Crystal	Functional	Calculated bandgap [eV]	measured
2H-AlAgO2	WC	1.50	AlAgO2 (Pna21): band gap = 2.8 eV (powder)